Computed values

Pd2Ta in Immm, [001] axis strained uniaxially by -2.25%; r²SCAN (remark: without LO-TO splitting); highest Γ-point phonon frequency: 216 cm^-1
InCu2Ba in R-3m; GGA-PBEsol (remark: without LO-TO splitting); highest Γ-point phonon frequency: 200 cm^-1
rock-salt InTe; MS-B86bl; atomic volume: 30.1 Å³ per atom; vs experiment: volume 29.22 Å³/atom (diffraction)
half-Heusler MgAuSn in F-43m; AM05+SOC; E_form: -0.45 eV atom⁻¹
AlPdMg5 in P4/mmm; GGA-PBEsol; E_form: -0.21 eV atom⁻¹
Sn3Mg3S4Se2 in P3m1; r²SCAN (remark: without LO-TO splitting); highest Γ-point phonon frequency: 334 cm^-1
CaGe4O9 in C2; HSE; theoretical band gap: 5.19 eV
ordered Ba0.5Ca0.5Au in P4/mmm; PET-OMat-S (machine-learned potential); atomic volume: 28.4 Å³ per atom
ScLaO2Te in I4mm; HSE; average electron effective mass: 1.39 m₀
Ni8V3Nb in Immm, biaxially strained by +1% in the (001) plane; HSE; theoretical band gap: 0.00 eV
CuMgN in P42/mmc; MACE-MPA-0 (machine-learned potential); isotropic shear modulus μ (Hill approximation): 51.70 GPa; Young's modulus (Voigt–Reuss–Hill average): 134.0 GPa; elastic stiffness constant C11: 285.6 GPa; elastic stiffness constant C12: 77.04 GPa; elastic stiffness constant C13: 41.10 GPa; elastic stiffness constant C33: 151.7 GPa
Ca2SiSe2S2 in Cc; r²SCAN; average electron effective mass: 0.64 m₀
Ni5Al in Cmmm, -1.5% uniaxial strain along [001]; r²SCAN (remark: without LO-TO splitting); highest Γ-point phonon frequency: 348 cm^-1
AlAgCa2Te4 in I-42m; GGA-PBEsol; average electron effective mass: 0.20 m₀
TaCu3 in P-6m2; HSE (remark: doubtful: it includes the strain energy of another functional's geometry); E_form: 0.22 eV atom⁻¹
Y2OS2 in Ibam; DFT-LDA; reciprocal of the direction-averaged inverse hole effective mass: 0.435 m₀
1T-SnSe2, shear strain of +4.5% between the [11-20] and [1-100] directions; DFT-LDA; lowest zone-center optical phonon frequency (negative if imaginary): 126.6 cm^-1
Cr2LaSi2C in P4/mmm, [001] axis strained uniaxially by +0.5%; SevenNet-0 (machine-learned potential); strain-induced change in total energy: 0.157 meV per atom; σ_uniaxial (tensile > 0): 0.665 GPa
AuAg3Ca4Sb4 in Imm2; SevenNet-l3i5 (machine-learned potential) (remark: without LO-TO splitting); highest Γ-point phonon frequency: 168 cm^-1
MnV3Ta2 in R-3m; r2SCAN+rVV10; atomic volume: 14.3 Å³ per atom
Mg2NF in R-3m; DFT-LDA; theoretical band gap: 0.67 eV
Al4Co4TiTa in Cmmm; rev-vdW-DF2; net magnetization: 0.53 Bohr magnetons per atom
Ga2Se3 in Cmc21; HSE06+D3(BJ); E_form: -0.63 eV atom⁻¹; vs experiment: Ga2Se3 (phase not stated): formation enthalpy -406 kJ/mol (298 K, emf cell)
AlGaIn2As2P2 in Cm; HSE; average distance between As and its 4 nearest neighbours: 2.524 Å; average distance between P and its 4 nearest neighbours: 2.491 Å